As2 Cd2 S5 Sr6 (R-3m) by r2SCAN+rVV10 -> formation energy -1.9 eV/atom
As2 Mg1 Zr1 (R-3m) by r²SCAN -> formation energy -1.0 eV/atom
α-Na3PO4 (P-42_1c) by r²SCAN -> formation energy -2.4 eV/atom [experimental value: formation enthalpy = -460 kcal/mol, or -2.49 eV/atom (298 K)]
Ni1 O3 Ti1 (R3c) by r2SCAN+U -> formation energy -2.5 eV/atom [experimental value: Ni1 O3 Ti1 (R-3): formation enthalpy = -1202 kJ/mol, or -2.492 eV/atom (298 K, Kubaschewski's thermochemical tables)]
C4 Ga1 N1 Si4 (C2) by r²SCAN -> formation energy -0.4 eV/atom
As6 Ca3 Ni20 (Fm-3m) by r²SCAN -> formation energy -0.2 eV/atom
Ba1 Ge2 Tc8 Ti10 (P4/mmm) by r²SCAN -> formation energy -0.6 eV/atom
Cu1 Hf1 Hg1 Na1 O4 (Pbcm) by HSE06 -> formation energy -1.9 eV/atom
F5 Na1 O1 Te1 (P1) by r²SCAN -> formation energy -2.2 eV/atom
orthorhombic PtSi (Pnma) by revTPSS -> formation energy -0.7 eV/atom [experimental value: formation enthalpy = -120 kJ/mol (298.15 K)]
Ga1 I1 S3 Zn2 (Pnma) by HSE06+D3 -> formation energy -0.8 eV/atom
As1 Cs1 Ge5 La12 O13 Zn6 (P2_1/m) by r²SCAN -> formation energy -2.4 eV/atom
Cd5 Cu1 Mg17 S24 Tl1 (P1) by r2SCANh -> formation energy -1.4 eV/atom
Lu1 Mn1 Si2 (C2/m), nonmagnetic calculation by r²SCAN -> formation energy -0.4 eV/atom
N2 Ni1 W1 (P6_3/mmc) by r²SCAN -> formation energy -0.3 eV/atom
hexagonal YMnO3 (P6_3cm) by r2SCAN+U -> formation energy -3.0 eV/atom